Simulation summary

Formula & Symmetry & Case & Theory & Remark & Result & measured \\
\hline
Al₂CaC₂ & P3̄m1, trigonal & -1.2% biaxial strain in the (0001) plane & r2SCAN & - & lattice constant a 3.419 Å; lattice constant c 6.284 Å; density 3.082 g/cm³; mean distance to the nearest neighbour 2.161 Å; shortest distance from Ca to its first shell of neighbours 2.684 Å; longest distance from Ca to its first shell of neighbours 3.027 Å & - \\
C15 V₂Ta & - & - & r2SCAN & - & lattice constant a 7.101 Å; density 10.49 g/cm³; mean distance to the nearest neighbour 2.655 Å; shortest distance from Ta to its first shell of neighbours 2.944 Å; longest distance from Ta to its first shell of neighbours 3.075 Å & a = 7.16 Å (diffraction) \\
SnCdAg₂STe₃ & Cm, monoclinic & - & r2SCAN & - & lattice constant a 8.780 Å; lattice constant b 8.970 Å; lattice constant c 7.689 Å; density 5.713 g/cm³; mean distance to the nearest neighbour 2.617 Å; β of the conventional cell 124.2 ° & - \\
Zn₃MgHg₂S₆ & Cm, monoclinic & - & HSE06 & - & lattice constant a 19.71 Å; lattice constant b 3.973 Å; lattice constant c 6.891 Å; density 5.043 g/cm³; mean distance to the nearest neighbour 2.400 Å; β of the conventional cell 96.72 ° & - \\
Au₈SF₆ & R3̄, rhombohedral & - & r2SCAN & - & lattice constant a 9.253 Å; density 11.74 g/cm³ & - \\
LaRu2B2 & Fddd & - & r2SCAN & - & lattice constant a 6.500 Å; lattice constant b 9.170 Å; lattice constant c 10.15 Å; density 7.965 g/cm³; mean distance to the nearest neighbour 2.269 Å & - \\
AuPdSrSi₂ & I4̄m2, tetragonal & +1.2% uniaxial strain along [110] & r2SCAN & - & lattice constant a 4.390 Å; lattice constant c 9.954 Å; density 7.742 g/cm³; mean distance to the nearest neighbour 2.647 Å; shortest distance from Pd to its first shell of neighbours 2.539 Å; longest distance from Pd to its first shell of neighbours 2.539 Å & - \\
Ca2N2F & C2/c & - & r2SCAN & - & lattice constant a 12.48 Å; lattice constant b 4.069 Å; lattice constant c 6.130 Å; density 2.860 g/cm³; mean distance to the nearest neighbour 1.908 Å; β of the conventional cell 108.5 ° & - \\
α-elemental nitrogen & Pa3̄, cubic & at 1 GPa & HSE06+D3 & doubtful: two programs disagree under rVV10 & lattice constant a 5.286 Å; shortest distance from N to its first shell of neighbours 1.101 Å; longest distance from N to its first shell of neighbours 1.101 Å; change in volume -13.41 % & N (α, Pa-3) at ambient pressure: a = 5.661 Å (below -237.6 C) \\
Y2NBi & P4/nmm & - & r2SCAN & - & lattice constant a 4.547 Å; lattice constant c 9.062 Å; density 7.105 g/cm³; mean distance to the nearest neighbour 2.502 Å; shortest distance from Bi to its first shell of neighbours 3.216 Å; longest distance from Bi to its first shell of neighbours 3.865 Å & - \\
Al₂Cs₂P₂S & C2/m, monoclinic & +2% biaxial strain in the (001) plane & HSE06 & - & lattice constant a 13.39 Å; lattice constant b 4.058 Å; lattice constant c 8.731 Å; density 3.406 g/cm³; mean distance to the nearest neighbour 2.648 Å; shortest distance from Cs to its first shell of neighbours 3.381 Å & - \\
Y₃GeTe₂ & C2/m, monoclinic & - & r2SCAN & - & lattice constant a 7.409 Å; lattice constant b 13.10 Å; lattice constant c 4.273 Å; density 5.827 g/cm³; mean distance to the nearest neighbour 2.953 Å; mean distance from Te to its 6 nearest neighbours 3.119 Å & - \\
CdZnCuMgSe₄ & I4̄, tetragonal & at 6 GPa & r2SCAN & - & lattice constant a 5.684 Å; lattice constant c 11.10 Å; density 5.388 g/cm³; mean distance to the nearest neighbour 2.389 Å; shortest distance from Se to its first shell of neighbours 2.333 Å; longest distance from Se to its first shell of neighbours 2.571 Å & - \\
NbAgCs₂Se₄ & Fddd, orthorhombic & - & PBEsol & - & lattice constant a 6.017 Å; lattice constant b 14.45 Å; lattice constant c 25.02 Å; density 4.777 g/cm³; mean distance to the nearest neighbour 2.738 Å; mean distance from Nb to its 4 nearest neighbours 2.417 Å & a = 6.11 Å (on the paper's own axes) \\
MoW₃GeSi₇ & P4mm, tetragonal & - & PBEsol & - & lattice constant a 3.213 Å; lattice constant c 15.72 Å; density 9.376 g/cm³; mean distance to the nearest neighbour 2.594 Å & - \\
BiTl₂Ag₃O₆ & C2/m, monoclinic & +1.6% biaxial strain in the (100) plane & HSE06 & - & lattice constant a 6.018 Å; lattice constant b 10.68 Å; lattice constant c 6.775 Å; density 8.404 g/cm³; mean distance to the nearest neighbour 2.138 Å; shortest distance from Tl to its first shell of neighbours 2.266 Å & - \\
MoN2F4 & P-1 & at 4 GPa & r2SCAN+rVV10 & - & lattice constant a 3.245 Å; lattice constant b 4.148 Å; lattice constant c 6.926 Å; density 3.598 g/cm³; mean distance to the nearest neighbour 1.682 Å; shortest distance from N to its first shell of neighbours 1.093 Å & - \\
MoYN₃ & Ama2, orthorhombic & - & r2SCAN & - & lattice constant a 3.741 Å; lattice constant b 14.45 Å; lattice constant c 5.405 Å; density 5.157 g/cm³; mean distance to the nearest neighbour 1.943 Å & - \\
InNa₂SbIBr₅ & P1, triclinic & - & r2SCAN & - & lattice constant a 7.494 Å; lattice constant b 7.546 Å; lattice constant c 8.135 Å; density 3.870 g/cm³; mean distance to the nearest neighbour 2.906 Å & - \\
CsRb2InBr3Cl & Pm & +0.8% biaxial strain in the (001) plane & r2SCAN & - & lattice constant a 8.448 Å; lattice constant b 4.933 Å; lattice constant c 8.367 Å; density 3.497 g/cm³; mean distance to the nearest neighbour 3.326 Å; shortest distance from Cl to its first shell of neighbours 3.247 Å & - \\
brownmillerite Sr2In2O5 & Ima2 & -0.8% uniaxial strain along [100] & r2SCAN & - & lattice constant a 15.73 Å; lattice constant b 6.085 Å; lattice constant c 5.850 Å; density 5.750 g/cm³; mean distance to the nearest neighbour 2.163 Å; shortest distance from O to its first shell of neighbours 2.024 Å & Sr2In2O5 (Ima2): a = 15.84, b = 6.049, c = 5.81 Å (diffraction, on the paper's own axes) \\
Sn₂In₂AuSb & R3̄m, rhombohedral & - & r2SCAN & - & lattice constant a 5.425 Å; lattice constant c 18.18 Å; density 8.447 g/cm³; mean distance to the nearest neighbour 2.889 Å & - \\
InScY₂N₄ & P4/mmm, tetragonal & - & r2SCAN & - & lattice constant a 4.768 Å; lattice constant c 4.745 Å; density 6.059 g/cm³; mean distance to the nearest neighbour 2.373 Å; shortest distance from Y to its first shell of neighbours 2.373 Å; longest distance from Y to its first shell of neighbours 2.384 Å & - \\
Te₂SeSO₈ & Cm, monoclinic & +2% biaxial strain in the (010) plane & r2SCAN & - & lattice constant a 13.32 Å; lattice constant b 6.654 Å; lattice constant c 4.557 Å; density 4.282 g/cm³; mean distance to the nearest neighbour 1.716 Å; shortest distance from Se to its first shell of neighbours 1.696 Å & - \\
LiLaSTe & R3̄m, rhombohedral & +0.75% biaxial strain in the (10-10) plane & HSE06 & - & lattice constant a 4.687 Å; lattice constant c 34.88 Å; density 4.555 g/cm³; mean distance to the nearest neighbour 2.824 Å; shortest distance from Te to its first shell of neighbours 2.829 Å; longest distance from Te to its first shell of neighbours 2.854 Å & - \\
Ti3NbC2N2 & Cmmm & - & r2SCAN & - & lattice constant a 6.118 Å; lattice constant b 8.639 Å; lattice constant c 3.060 Å; density 5.924 g/cm³; mean distance to the nearest neighbour 2.149 Å & - \\
ScGa2AlN4 & Pmm2 & +1% uniaxial strain along [100] & r2SCAN & - & lattice constant a 3.256 Å; lattice constant b 6.556 Å; lattice constant c 4.477 Å; density 4.646 g/cm³; mean distance to the nearest neighbour 1.941 Å; shortest distance from Al to its first shell of neighbours 1.877 Å & - \\
W & Pm-3n & - & r2SCAN & - & lattice constant a 5.053 Å; density 18.92 g/cm³; mean distance to the nearest neighbour 2.601 Å & a = 5.051 Å (β-W (A15)), density = 19.1 g/cm³ (β (A15, Cr3Si type), pycnometric) \\
B11 AgTi & - & - & r2SCAN & - & lattice constant a 2.900 Å; lattice constant c 8.150 Å; density 7.548 g/cm³; mean distance to the nearest neighbour 2.844 Å & a = 4.11 Å (tP4) \\
AgNaF₄ & I4/mcm, tetragonal & - & r2SCAN & - & lattice constant a 5.497 Å; lattice constant c 10.46 Å; density 4.348 g/cm³; mean distance to the nearest neighbour 2.005 Å; mean distance from Ag to its 4 nearest neighbours 1.927 Å & a = 5.54, c = 10.56 Å (powder diffraction), density = 4.23 g/cm³ (KBrF4 type, powder, X-ray density) \\
Ge3Si & R3m & +1% biaxial strain in the (0001) plane & r2SCAN & - & lattice constant a 4.005 Å; lattice constant c 19.36 Å; density 4.557 g/cm³; mean distance to the nearest neighbour 2.423 Å; shortest distance from Si to its first shell of neighbours 2.400 Å; longest distance from Si to its first shell of neighbours 2.436 Å & - \\
MgInAlSe4 & I-4 & - & r2SCAN & - & lattice constant a 5.929 Å; lattice constant c 10.94 Å; density 4.160 g/cm³; mean distance to the nearest neighbour 2.453 Å; mean distance from Se to its 3 nearest neighbours 2.528 Å & - \\